Calculated properties

In2TeSe, atomically thin sheet by LDA (remark: doubtful) -> IP 5.74 eV
Sc2ZrAs2Se2 (Pmmm), biaxial ε∥ = +1%, (001) plane by LDA -> longest Sc bond length in the first coordination shell 2.673 angstrom, lattice strain perpendicular to the (001) planes -0.258 %
Ni3Zn3Ge2 (Pm) by r2SCAN (remark: doubtful: it includes the strain energy of another functional's geometry) -> heat of formation -0.09 eV/atom
PbSrNb2O6 (P4/mmm), biaxial ε∥ = +2.4%, (001) plane by r2SCAN -> electronic DOS in a window of about ±0.2 eV centered on the Fermi energy 0.313 states/eV per atom, average in-plane normal stress (+ tensile, − compressive) 8.142 GPa
laurionite (HPbOCl), [001]–[010] shear strain: +6.75% by LDA -> directionally averaged hole effective mass (harmonic mean) 1.283 m_e, elastic strain energy 1.853 meV per atom, shear stress 0.600 GPa
GeNBr, atomically thin sheet by HSE06@PBE -> computed direct gap Eg,dir 2.506 eV
ZnSe (F-43m), lattice fixed to that of ZnS by GW (G0W0@PBE) -> computed direct gap Eg,dir 3.148 eV; vs expt.: unstrained ZnSe (wurtzite, P63mc): band gap 2.8 eV (0 K, direct)
CoNi5O6 (P-3m1), biaxial ε∥ = +2.4%, (0001) plane by HSE06 -> highest spin magnetic moment among all atomic sites 2.655 μB
WO3 (P-42_1m) by PET-OMAD-S (machine-learned potential) -> cell volume per atom 13.9 Å3/atom; vs expt.: WO3 (P21/c): volume 13.24 Å³/atom (diffraction)
Cs2S (P4_2/mnm) by PBE0@PBE -> computed direct gap Eg,dir 2.797 eV
Pb6S3SeTe2 (C2/m), +1% biaxial strain in the (100) plane by HSE03 -> computed direct gap Eg,dir 0.919 eV
LaRu2Ge2 (I4/mmm), biaxial ε∥ = +1%, (110) plane by PBEsol -> cell parameter a 4.278 angstrom, c-axis lattice parameter 10.15 angstrom, calculated density 8.691 g cm⁻³, mean distance to the closest neighbouring atom 2.608 angstrom, minimum first-shell coordination distance d_min of La 3.301 angstrom, longest La bond length in the first coordination shell 3.701 angstrom; vs expt.: unstrained LaRu2Ge2 (CeAl2Ga2 type, I4/mmm): a = 4.288, c = 10.133 Å
W2Mo2S3Se5 (P3m1), biaxial ε∥ = +1.6%, (0001) plane by GLLB-SC -> computed direct gap Eg,dir 0.862 eV
Pb2SnTiO6 (P4/mmm) by PBE -> cell parameter a 4.053 angstrom, c-axis lattice parameter 8.052 angstrom, calculated density 8.497 g cm⁻³, mean distance to the closest neighbouring atom 2.156 angstrom, minimum pair distance r_min around Pb sites 2.801 angstrom
CrMo2CN2 (Imm2) by MACE-MPA-0 (machine-learned potential) -> minimum optical phonon frequency ω_min at the Γ point (imaginary modes negative) -141.6 1/cm
SiGe (P63/mmc) by GFN1-xTB (tight binding) -> electronic DOS in a window of about ±0.2 eV centered on the Fermi energy 0.487 states/eV per atom, Fermi velocity averaged over the Fermi surface 6.343 10⁵ m/s, energy per atom referenced to the Cc structure 381.7 meV per atom
CuAu-type InGaAs2 by PBE0 -> computed direct gap Eg,dir 1.153 eV; vs expt.: Ga0.5In0.5As (alloy, F-43m): band gap 0.75 eV
Cd2SSe (P4/mmm) by PET-OMat-S (machine-learned potential) -> cell volume per atom 22.3 Å3/atom
Ga2AlP2Sb (P3m1), lattice fixed to that of Ga2AlAs2Sb by PBE -> Hill-averaged shear modulus GH 34.50 GPa, VRH Young's modulus 81.53 GPa, elastic stiffness c11 90.66 GPa, elastic stiffness c12 22.22 GPa, elastic stiffness c13 13.61 GPa, elastic stiffness c33 103.9 GPa
Mo4Se7S, sheet by PBE (remark: doubtful) -> IP 5.22 eV
LiCuClBr (R3m) by PBE0 -> computed direct gap Eg,dir 3.781 eV
TiF2Cl2 (Cmmm), biaxial ε∥ = -0.5%, (010) plane by PBE0 -> computed direct gap Eg,dir 3.363 eV
Cd5Zn2SSe6 (R3m), +4.5% biaxial strain in the (10-10) plane by MACE-MPA-0 (machine-learned potential) -> elastic strain energy 23.74 meV per atom, average in-plane normal stress (+ tensile, − compressive) 3.026 GPa
ZrSiSe4 (P-4m2) by rSCAN -> electronic DOS in a window of about ±0.2 eV centered on the Fermi energy 0.157 states/eV per atom